* orthorhombic ScGdO3, [100] axis strained uniaxially by +1%: r2SCAN meta-GGA magnetic moment per atom 1.40 Bohr magnetons per atom
* delta-HfN, [111] axis strained uniaxially by -0.8%: vdW-DF3-opt1 cell volume per atom 11.4 Å3/atom [experimental value: unstrained HfN (Fm-3m): volume 11.53 Å³/atom (diffraction)]
* HfTa2SiC4 in P3m1, trigonal: MACE-MPA-0 (machine-learned potential) enthalpy of formation -0.07 eV atom⁻¹
* Ca4Cu4SbAs3 in I4mm, at 5 GPa: r2SCAN meta-GGA (remark: without LO-TO splitting) highest Γ-point phonon frequency 252 1/cm
* SrWO4 in P2/c: r2SCAN meta-GGA enthalpy of formation -2.83 eV atom⁻¹ [experimental value: SrWO4 (tetragonal, I41/a): formation enthalpy -1639.7 kJ/mol (298 K)]
* Au3LiNa2C6 in R32, rhombohedral: PET-OMat-S+D3(BJ) (machine-learned potential) K_0 40 GPa
* GaAgCsFrF6 in F-43m, cubic: DFT-LDA (remark: doubtful: it includes the strain energy of another functional's geometry) mixing energy relative to Fr2AgGaF6 and Cs2AgGaF6 in the Fm-3m structure 0.796 meV atom⁻¹
* CaLi2Na2P2 in R-3m, rhombohedral: PET-OMAD-S (machine-learned potential) cell volume per atom 19.2 Å3/atom
* ordered In0.5Al1.5NP in P3m1, trigonal, keeping the GaAl3N2P2 lattice: HSE06 hybrid DFT (remark: without LO-TO splitting) highest Γ-point phonon frequency 777 1/cm
* InV2C in P6_3/mmc, hexagonal: r2SCAN meta-GGA phonon-limited basal-plane resistivity at room temperature 23.10 μΩ-cm, ρ_c (phonon-limited, 300 K) 35.26 μΩ-cm, EPC constant λ 0.328, conduction-electron mean free path at room temperature 5.454 nm
* Hg2ZnSeTe2 in Cm: PET-OMat-S (machine-learned potential) (remark: without LO-TO splitting) highest Γ-point phonon frequency 191 1/cm
* AsP3 in P-3m1, trigonal: RPA@r2SCAN enthalpy of formation 0.04 eV atom⁻¹
* HfMgF6 in C2/m, monoclinic: SevenNet-0 (machine-learned potential) (remark: doubtful) K_0 81 GPa
* BSe in Fmm2, orthorhombic: rev-vdW-DF2 ΔE (vs. R-3m phase) 19.61 meV atom⁻¹
* Ru4GeSi3 in R3, at 4 GPa: PET-OMat-S (machine-learned potential) cell volume per atom 13.3 Å3/atom
* GaRhSr2N in P4/mmm, tetragonal: optB88-vdW density of electronic states g(E) within roughly 0.2 eV on either side of the Fermi level 0.616 states/eV per atom